Zr5Ge4 in P6_3/mcm, no. 193, H_i^{×} center, 36-site supercell, μ_Zr at the Zr-rich limit; optPBE-vdW (remark: doubtful: it includes the strain energy of another functional's geometry); defect formation energy 0.07 eV
USiO4 in I41/a; MACE-MPA-0 (machine-learned potential); energy of formation -3.09 eV per atom [measured: USiO4 (I41/amd): formation enthalpy -1970 kJ/mol (powder, 298 K, oxide melt solution calorimetry)]
SnPbS2 in P1, no. 1, Br_S center (site 2 of 6), substituted fraction x = 1/12; PBEsol; lattice constant a 4.154 Å; lattice constant b 7.223 Å; lattice constant c 10.93 Å; mean distance from the doped site to its 6 nearest neighbours 3.111 Å; change in volume per atom 2.590 %
Cu3TlS2 in C2/m, no. 12; r2SCAN; energy of formation -0.30 eV per atom [measured: formation enthalpy -159 kJ/mol (298 K, EMF)]
IrMgSrGe2 in I-4m2, no. 119; optB88-vdW; density of states within about 0.4 eV of the Fermi level 0.561 states/eV per atom
stannite HgCu2SiTe4, Ru_Si center, substituted fraction x = 1/5; vdW-DF; substitution energy 1.17 eV
LaBa2O3 in C2/m, no. 12; r2SCAN+rVV10; calculated band gap 0.00 eV
ceria (CeO2), Pr_Ce center, substituted fraction x = 1/16; BEEF-vdW; net spin moment of the cell 1 μB; largest spin moment on one atom 1.138 μB
ordered MgS0.5Te0.5 in I-42d, no. 122; PBEsol; energy of formation -1.10 eV per atom
CdAg2SiSe2Te2 in Fmm2, no. 42; SevenNet-0 (machine-learned potential) (remark: without LO-TO splitting); top optical phonon 361 cm⁻¹
In3Ca2 in Fdd2, no. 43; r2SCAN; density of states within about 0.4 eV of the Fermi level 0.430 states/eV per atom
SnSe3 in P2_1/m, no. 11, (100) slab, 5.6 Å thick; PBEsol; electron affinity 4.28 eV
HgRbBr3 in C2/m, no. 12, (110) slab, 8.3 Å thick; HSE12s; calculated band gap 3.87 eV
Ti3C2Si MAX phase, Nb_Ti center (3-fold site), substituted fraction x = 1/24; HSE06 (remark: doubtful: it includes the strain energy of another functional's geometry); substitution energy 0.40 eV
Ti4C2SnPb in P2/m, no. 10; BEEF-vdW; volume 15.7 Å³ per atom
MoTi2Ge2Si4 in C222, no. 21, (001) slab, 19.6 Å thick; HSE06; density of states within about 0.2 eV of the Fermi level 0.438 states/eV per atom